We ran DFT-LDA on monoclinic NbMoHfTiO<sub>8</sub> (space group #3) (remark: doubtful: it includes the strain energy of another functional's geometry) and found that its energy of formation is -3.00 eV/atom.
When orthorhombic ordered Ga<sub>0.25</sub>Al<sub>0.75</sub>P<sub>0.5</sub>As<sub>0.5</sub> (space group #38) is calculated with SCAN, the energy of formation is -0.60 eV/atom.
When orthorhombic CuAg<sub>3</sub>TiTe<sub>4</sub> (space group #23) is calculated with DFT (PBEsol), the energy of formation is -0.25 eV/atom.
When tetragonal Zr<sub>2</sub>MoGe<sub>2</sub> (space group #127) is calculated with r2SCAN+SOC (remark: doubtful: it includes the strain energy of another functional's geometry), the energy of formation is -0.75 eV/atom.
When FrK2As (space group Fm-3m) is calculated with DFT (r2SCAN), the energy of formation is -0.40 eV/atom.
We ran DFT (r2SCAN) on hexagonal Y<sub>2</sub>ScGa<sub>6</sub> (space group #191) (remark: doubtful: it includes the strain energy of another functional's geometry) and found that its energy of formation is -0.68 eV/atom.
When tetragonal Ca<sub>4</sub>Sn<sub>2</sub>N (space group #141) is calculated with DFT-LDA (remark: doubtful: it includes the strain energy of another functional's geometry), the energy of formation is -1.02 eV/atom.
When HfPtPd2 (space group Cmcm) is calculated with r2SCAN-L (remark: doubtful: it includes the strain energy of another functional's geometry), the energy of formation is -0.91 eV/atom.
When orthorhombic NbV<sub>7</sub>Pd (space group #44) is calculated with MACE-MPA-0 (machine-learned potential), the energy of formation is -0.05 eV/atom.
We ran DFT-LDA on monoclinic ordered Ti<sub>0.25</sub>Hf<sub>0.75</sub>Se<sub>2</sub> (space group #10) (remark: doubtful: it includes the strain energy of another functional's geometry) and found that its energy of formation is -1.30 eV/atom.
When rhombohedral KAlC<sub>2</sub>O<sub>6</sub> (space group #148) is calculated with MACE-MPA-0 (machine-learned potential), the energy of formation is -2.11 eV/atom.
When orthorhombic BaNiF<sub>4</sub> (space group #36) is calculated with DFT (r2SCAN), the energy of formation is -3.25 eV/atom.
When Co2PdNi2 (space group R-3m) is calculated with DFT-LDA (remark: doubtful: it includes the strain energy of another functional's geometry), the energy of formation is 0.10 eV/atom.
When Ru2PtNiAl4 (space group P4mm) is calculated with hybrid DFT (HSE06) (remark: doubtful: it includes the strain energy of another functional's geometry), the energy of formation is -0.94 eV/atom.
When hexagonal MgCuP (space group #194) is calculated with DFT (r2SCAN), the energy of formation is -0.46 eV/atom.
We ran DFT-LDA on hexagonal Sr<sub>3</sub>PdAl<sub>3</sub>Ge<sub>2</sub> (space group #189) and found that its energy of formation is -0.59 eV/atom.
When ScSnTe (space group P4/nmm) is calculated with DFT (PBEsol), the energy of formation is -0.84 eV/atom.
In experiments on TiCu4 (Pnma), the formation enthalpy is -27.65 kJ/mol (calorimetry). We ran GAM on TiCu4 (space group I4/m) (remark: doubtful: it includes the strain energy of another functional's geometry) and found that its energy of formation is 0.05 eV/atom.
We ran PET-OMat-S (machine-learned potential) on tetragonal Ag<sub>3</sub>AuGeSb<sub>3</sub> (space group #123) and found that its energy of formation is 0.19 eV/atom.
We ran DFT (r2SCAN) on orthorhombic Mn<sub>3</sub>Fe<sub>4</sub>Co<sub>2</sub>Ni (space group #47) (remark: doubtful: it includes the strain energy of another functional's geometry) and found that its energy of formation is 0.28 eV/atom.
We ran hybrid DFT (HSE06) on triclinic Li<sub>3</sub>Hg<sub>2</sub>In<sub>3</sub>Se<sub>6</sub>S<sub>2</sub> (space group #1) and found that its energy of formation is -0.84 eV/atom.
Experiment gives ZnSiAs2 (I-42d) a formation enthalpy of -92.9 kJ/mol. We ran hybrid DFT (HSE06) on chalcopyrite ZnSiAs<sub>2</sub> and found that its energy of formation is -0.29 eV/atom.
When tetragonal Ta<sub>4</sub>W<sub>5</sub> (space group #139) is calculated with hybrid DFT (HSE06), the energy of formation is -0.07 eV/atom.
We ran vdW-DF-cx on orthorhombic Mo<sub>2</sub>RhNi (space group #47) (remark: doubtful: it includes the strain energy of another functional's geometry) and found that its energy of formation is -0.09 eV/atom.
We ran DFT (r2SCAN) on trigonal Mg<sub>2</sub>Zn<sub>4</sub>SSe<sub>5</sub> (space group #156) and found that its energy of formation is -1.05 eV/atom.
We ran LDA+SOC on tetragonal ZrAu (space group #123) (remark: doubtful: it includes the strain energy of another functional's geometry) and found that its energy of formation is -0.56 eV/atom.
When AuSnSb2 (space group I-42d) is calculated with DFT (r2SCAN), the energy of formation is 0.01 eV/atom.
We ran OFR2 on tetragonal MgV<sub>2</sub>Ir<sub>3</sub> (space group #123) (remark: doubtful: it includes the strain energy of another functional's geometry) and found that its energy of formation is -0.50 eV/atom.
When a free-standing 2D crystal of rhombohedral ZrTeHI (space group #160) (1 layer thick) is calculated with DFT-LDA (remark: doubtful: it includes the strain energy of another functional's geometry), the energy of formation is -1.02 eV/atom.
When tetragonal Ti<sub>6</sub>O<sub>2</sub>N (space group #136) is calculated with DFT (r2SCAN), the energy of formation is -1.79 eV/atom.
When FeCo4Ni8 (space group C2/m) is calculated with AM05 (remark: doubtful: it includes the strain energy of another functional's geometry), the energy of formation is -0.01 eV/atom.
We ran MACE-MPA-0 (machine-learned potential) on orthorhombic SrEu<sub>3</sub>Mg<sub>4</sub>Bi<sub>8</sub> (space group #38) and found that its energy of formation is -0.59 eV/atom.